Simulation summary

When Na2ThAs2 in P-3m1 is calculated with GGA-PBEsol, the elastic stiffness coefficient c33 is 58.05 GPa, the elastic stiffness coefficient c44 is 27.71 GPa, the Voigt-Reuss-Hill Poisson ratio ν_VRH is 0.245, the polycrystalline longitudinal sound velocity is 3.892 km s⁻¹, the polycrystalline transverse sound velocity is 2.262 km s⁻¹ and the θD from the mean sound velocity is 252.6 K.
We ran GGA-PBEsol on Mg₂SnSiN₄ in I4̄ and found that its compression modulus is 151 GPa.
When HfAu₂Cu in P4/mmm is calculated with r²SCAN, the average volume per atom is 16.8 Å³/atom.
When gamma-SrRh₂As₂ (uniaxial [001] strain of +1.2%) is calculated with r²SCAN, the mean density of states in a window of roughly ±0.2 eV centred on EF is 0.588 states/eV per atom, the elastic strain energy is 0.312 meV per atom and the applied uniaxial stress (σ > 0 for tension) is 0.658 GPa.
When K2ScSbTe3S in Pm (+2.4% uniaxial strain along [001], other dimensions held) is calculated with r²SCAN, the lowest zone-centre optic mode frequency (negative when imaginary) is 49.47 cm-1, the relative permittivity εr (electronic contribution, averaged over directions) is 8.177 and the mean long-wavelength refractive index is 2.860.
We ran PET-OMat-S (machine-learned potential) on CaEu₂La₃Zn₃In₃ in Imm2 and found that its formation energy is -0.40 eV/atom.
When Mn₃Co₄Pb in I4/mmm is calculated with r²SCAN, the net spin moment is 1.68 μB/atom.
When FeC₂N₂S₂ in C2/m (uniaxial [100] strain of -1.5%) is calculated with r²SCAN+rVV10+SOC (remark: not the ground state; doubtful), the calculated band gap Eg is 0.00 eV. As measured, unstrained FeC2N2S2 (C2/m) has a band gap of 3.2 eV (powder, diffuse reflectance).